r2SCAN meta-GGA run on cubic diamond (C) (remark: without LO-TO splitting) finished: highest-frequency Γ mode without LO–TO splitting = 1324 cm^-1; vs experiment: highest zone-centre phonon 1332 cm⁻¹ (diamond, single crystal, T2g, Raman)
PET-MAD-S 1.6+D3(BJ) (machine-learned potential) run on Ga5P2As2Sb in R3m, No. 160, -1.6% isotropic strain within the (10-10) plane finished: average volume per atom = 22.0 Å^3/atom
DFT (PBE) run on NbWCN in P3m1, No. 156, +2.25% isotropic strain within the (0001) plane finished: density of states within about 0.2 eV of the Fermi energy = 0.167 states/eV per atom, mean carrier speed at the Fermi energy = 3.067 10⁵ m/s, total energy per atom referenced to zero strain = 25.12 meV/atom, mean in-plane stress (negative in compression) = 16.00 GPa
PET-OMat-S (machine-learned potential) run on CdNiSe2 in R3m, No. 160 finished: average volume per atom = 23.8 Å^3/atom
PET-OMAD-S (machine-learned potential) run on W3Ta in P2/m finished: ΔEf = -0.05 eV per atom
vdW-DF-cx run on PbSn3O4, two-dimensional (2D) nanosheet finished: calculated band gap = 2.53 eV
PBE+D3(BJ) run on Hf4Se7Te in Pm, +1% biaxial strain in the (001) plane finished: longest Se–X distance (X = first-shell neighbor) = 2.681 Å, out-of-plane strain normal to (001) = -0.411 %
DFT (PBEsol) run on In2GaAlO6 in P-6m2, No. 187 finished: Debye temperature (elastic) = 543.2 K
rev-vdW-DF2 run on MoSeTe in P3m1, +0.75% biaxial strain in the (0001) plane finished: out-of-plane strain normal to (0001) = -0.405 %
optB88-vdW run on AgAl3 in Pm-3m, No. 221 finished: average volume per atom = 17.4 Å^3/atom
DFT (PBEsol) run on SnBi in I-4m2, No. 119, +3.6% isotropic strain within the (100) plane finished: frequency of the lowest Γ-point optical mode (negative values denote imaginary frequencies) = 16.68 cm^-1
DFT (PBEsol) run on Ni10Zn3Si3 in Amm2, No. 38, -0.75% isotropic strain within the (010) plane finished: a = 7.309 Å, length of lattice vector b = 6.433 Å, c lattice constant = 7.407 Å, calculated density = 8.270 g/cm^3, average nearest-neighbor distance = 2.347 Å, shortest Ni nearest-neighbour distance = 2.279 Å
HSE06@PBE run on In2AlN3 in P3m1, +2% biaxial strain in the (0001) plane, other dimensions held finished: calculated band gap = 1.14 eV
DFT-LDA run on CdCl2, sheet, +1% uniaxial strain in its plane, at right angles to a shortest lattice vector finished: total energy per atom referenced to zero strain = 0.360 meV/atom, uniaxial stress as force per unit width (positive for tension) = 0.280 N/m
r2SCAN+D3(BJ) run on KLiSe in P4/nmm, No. 129, +1.6% [100] uniaxial strain, lateral dimensions fixed finished: static k value = 7.6
r2SCAN+rVV10 run on ordered CdSe0.2Te0.8 in R3m, No. 160, (0001) in-plane biaxial strain of +1.6%, no out-of-plane cell relaxation finished: calculated minimum direct band gap = 0.819 eV; vs experiment: unstrained CdSe0.2Te0.8 (alloy, F-43m): band gap 1.43 eV (photoluminescence)
DFT (PBE) run on ordered Sn0.2Ge0.4Si0.4 in R3m, No. 160, at a pressure of 1 GPa finished: a = 4.098 Å, c lattice constant = 50.21 Å, calculated density = 4.367 g/cm^3, average nearest-neighbor distance = 2.454 Å
MACE-MPA-0 (machine-learned potential) run on ReB4 in Immm, No. 71, +1.5% isotropic strain within the (010) plane finished: average volume per atom = 8.6 Å^3/atom
DFT (PBEsol) run on ZnGeN2 in R-3m, No. 166, (10-10) in-plane biaxial strain of +1.5%, no out-of-plane cell relaxation finished: total energy per atom referenced to zero strain = 6.598 meV/atom, mean in-plane stress (negative in compression) = 7.267 GPa
DFT (PBEsol) run on Sr3Ru2O7 in I4/mmm, No. 139, -3.6% [001] uniaxial strain, lateral dimensions fixed finished: average nearest-neighbor distance = 2.070 Å, shortest Ru nearest-neighbour distance = 1.928 Å, longest Ru–X distance (X = first-shell neighbor) = 1.951 Å
rev-vdW-DF2 run on WNbSe2Te2 in P3m1, No. 156, -0.8% isotropic strain within the (0001) plane finished: average volume per atom = 23.5 Å^3/atom
DFT-LDA run on ordered AlSe0.875S0.125 in P3m1, No. 156 finished: harmonic average of the effective mass of holes over crystal directions = 0.399 m_0
DFT (PBE) run on SrAl2SnO6 in R32, No. 155 (remark: doubtful) finished: harmonic average of the effective mass of holes over crystal directions = 2.229 m_0
PET-OMat-S (machine-learned potential) run on CuTaO3 in R-3c, No. 167, at a pressure of 4 GPa finished: average volume per atom = 11.1 Å^3/atom
r2SCAN meta-GGA run on TaNbS5 in P21/m finished: average volume per atom = 29.0 Å^3/atom
DFT (PBEsol) run on Ag6CS in P-6m2 (remark: doubtful: it includes the strain energy of another functional's geometry) finished: ΔEf = 0.69 eV per atom
PET-OMAD-S (machine-learned potential) run on ordered Sn0.3Si0.7 in R3m, No. 160, -1% isotropic strain within the (0001) plane finished: average volume per atom = 23.6 Å^3/atom
r2SCAN meta-GGA run on CsCl-type LaAg finished: average volume per atom = 27.8 Å^3/atom; vs experiment: volume 26.58 Å³/atom (diffraction)
DFT (PBEsol) run on ZnSiN2 in P3m1, No. 156, +1.2% isotropic strain within the (0001) plane finished: out-of-plane strain normal to (0001) = -0.539 %
DFT (PBE) run on SiSn in I-4m2 finished: calculated density = 4.409 g/cm^3, average nearest-neighbor distance = 2.571 Å, a = 4.254 Å, c lattice constant = 18.33 Å, average Sn-site bond length (4 nearest neighbors) = 2.733 Å
DFT (PBEsol) run on HfGeO4 in P-4m2, No. 115 (remark: without LO-TO splitting) finished: highest-frequency Γ mode without LO–TO splitting = 739 cm^-1
DFT (PBE) run on Si4GeC3 in P-43m, No. 215, uniaxially strained by -0.5% along [111] (remark: doubtful) finished: density of states within about 0.2 eV of the Fermi energy = 0.115 states/eV per atom